{"formula": "HfSn2S5Se", "sg": "Cm", "xc": "r2SCAN+D3(BJ)", "remark": "doubtful", "hole mass (harmonic mean over directions) [m_e]": 0.402}
{"formula": "MgGa2PbN4", "sg": "I-42m", "xc": "DFT-PBEsol", "calculated smallest direct gap [eV]": 0.547}
{"formula": "BaMg2Si2", "sg": "I4/mmm", "xc": "DFT-r2SCAN", "volume [Å³ per atom]": 23.8, "experimental value": "volume 23.98 Å³/atom (diffraction)"}
{"formula": "Hf2PdTe3Se3", "sg": "R3", "xc": "rVV10", "remark": "without LO-TO splitting", "highest zone-center phonon frequency [cm⁻¹]": 198}
{"formula": "LaPtAs", "sg": "I4_1md", "case": "-1.5% isotropic strain within the (110) plane", "xc": "DFT-r2SCAN", "remark": "without LO-TO splitting", "highest zone-center phonon frequency [cm⁻¹]": 239}
{"formula": "CsGeO6I", "sg": "P312", "xc": "DFT-PBEsol", "calculated smallest direct gap [eV]": 2.773}
{"formula": "Cd2GaBiO6", "sg": "R3", "xc": "DFT-r2SCAN", "hole mass (harmonic mean over directions) [m_e]": 2.104}
{"formula": "AlPS3Se", "sg": "P1", "xc": "DFT-r2SCAN", "volume [Å³ per atom]": 23.8}
{"formula": "GaTaO4", "sg": "Cmmm", "xc": "DFT-HSE06", "calculated band gap [eV]": 3.59, "experimental value": "GaTaO4 (P2/c): band gap 4.61 eV (powder, diffuse reflectance)"}
{"formula": "Ca4Ir2Pt2C3N", "sg": "Fmmm", "xc": "LAK", "density of states within about 0.4 eV of the Fermi level [states/eV per atom]": 0.356}
{"formula": "Rb2CdZrO4", "sg": "I-4", "case": "keeping the K2CdZrO4 lattice", "xc": "DFT-r2SCAN", "lowest optical phonon at the zone centre (negative if imaginary) [cm⁻¹]": 77.91}
{"formula": "CdHgZn4S6", "sg": "P3m1", "xc": "DFT-r2SCAN", "hole mass (harmonic mean over directions) [m_e]": 0.567}
{"formula": "TiZr2S3Se3", "sg": "P3m1", "xc": "HSE06+D3(BJ)", "calculated smallest direct gap [eV]": 1.095}
{"formula": "BeZn2CdSeTe3", "sg": "Pm", "xc": "DFT-PBEsol", "volume [Å³ per atom]": 26.4}
{"formula": "AgAuSrSnCl6", "sg": "R3", "xc": "MACE-MPA-0 (machine-learned potential)", "remark": "doubtful: the cell and its end members may not have kept one structure", "energy of mixing from Ag2SrSnCl6 and Au2SrSnCl6 in the R3 structure [meV/atom]": -2.864}
{"formula": "HfIr2Cu", "sg": "I4/mmm", "case": "keeping the TaIr2Cu lattice", "xc": "DFT-r2SCAN", "resistivity times mean free path, ρλ (in the basal plane) [10⁻¹⁶ Ω m²]": 9.045, "resistivity times mean free path, ρλ (along c) [10⁻¹⁶ Ω m²]": 12.26}
{"formula": "Hg3Ag", "sg": "Cmmm", "xc": "HISS", "calculated band gap [eV]": 0.00}
{"formula": "Mg2CdZnSe4", "sg": "P-4m2", "case": "+2% biaxial strain in the (110) plane", "xc": "DFT-r2SCAN", "calculated band gap [eV]": 2.07}
{"formula": "ZrIr2In", "sg": "I4/mmm", "xc": "DFT-PBEsol", "bulk modulus [GPa]": 216}
{"formula": "Na8Se3O", "sg": "Pm-3m", "xc": "DFT (LDA)", "remark": "doubtful: the cell and its end members may not have kept one structure", "energy of mixing from Na2O and Na2Se in the Fm-3m structure [meV/atom]": 70.75}
{"formula": "Y4AsBiSb2", "sg": "Cmmm", "case": "-3.6% isotropic strain within the (001) plane", "xc": "OFR2", "density of states within about 0.2 eV of the Fermi level [states/eV per atom]": 0.142, "energy relative to the unstrained cell [meV/atom]": 34.38, "mean in-plane stress, positive in tension [GPa]": -5.538}
{"formula": "Cs2TeSOF4", "sg": "Cm", "xc": "DFT-PBEsol", "bulk modulus [GPa]": 16}
{"formula": "orthorhombic NiGe", "sg": "Pnma", "case": "uniaxial strain ∥ [001]: -1%", "xc": "DFT-HSE06", "volume [Å³ per atom]": 13.1, "experimental value": "unstrained NiGe (Pnma): volume 13.40 Å³/atom (diffraction)"}
{"formula": "TiPdAl", "sg": "P6_3/mmc", "xc": "MACE-MPA-0 (machine-learned potential)", "volume [Å³ per atom]": 15.4}